First-principles data

- Mg2Cd5ZnO8 in P4mm: TM (remark: doubtful: it includes the strain energy of another functional's geometry) heat of formation -1.17 eV/atom
- PtPd2Al in Fmmm: r²SCAN-L electronic density of states near the Fermi level (within about 0.2 eV) 0.568 states/eV per atom
- Al2Au2Mg2Sr in R-3m: HISS mean atomic volume 22.5 Å³/atom
- C10H2CuF12O4 in P-1, under an applied pressure of 2 GPa: r²SCAN+D3(BJ) net magnetic moment μ 0.03 μB per atom
- Cr2S3Se in P3m1: r²SCAN+D3(BJ) mean atomic volume 16.9 Å³/atom
- Cs2NaYbCl6 in Fm-3m: HSE06 (remark: doubtful: two programs disagree under PBEsol; 4f levels left out) computed band gap 6.78 eV; vs experimental value: Cs2NaYbCl6 (Fm-3m): optical gap = 4.12 eV (nanostructure, UV-vis absorption)
- ZrTaSn2S8 in P2/m: HSE06+D3(BJ) electronic density of states near the Fermi level (within about 0.4 eV) 0.116 states/eV per atom
- CuSr in R-3m, -0.75% (0001) biaxial strain: r2SCAN mean atomic volume 30.9 Å³/atom
- Al2Ga3N3As2 in C2, -3% biaxial strain in the (001) plane: r2SCAN electron effective mass 0.34 m_0
- rhombohedral S in R-3, (0001) biaxial strain, ε∥ = +2.25%, ε⊥ = 0: DSH computed band gap 4.38 eV; vs experimental value: unstrained S (Fddd): band gap = 2.5 eV
- Ba2CuPtSb2 in P-6m2: HSEsol electronic density of states near the Fermi level (within about 0.2 eV) 0.311 states/eV per atom
- Ge4SeSn3Te6 in C2/m: r2SCAN computed min. direct gap 0.315 eV
- Al5Hf3 in Pmmm: PBEsol electronic density of states near the Fermi level (within about 0.2 eV) 0.491 states/eV per atom
- Al5CoPd3Pt in Pmm2: r2SCAN computed band gap 0.00 eV
- C2Cr4GaNi in P-6m2, [11-20] axis strained uniaxially by +1.5%: PBEsol electronic density of states near the Fermi level (within about 0.2 eV) 1.024 states/eV per atom, E_strained − E_unstrained 2.116 meV/atom, σ (uniaxial, tension positive) 4.391 GPa
- C6CrMo2NbW2 in Cm: HISS mean atomic volume 10.0 Å³/atom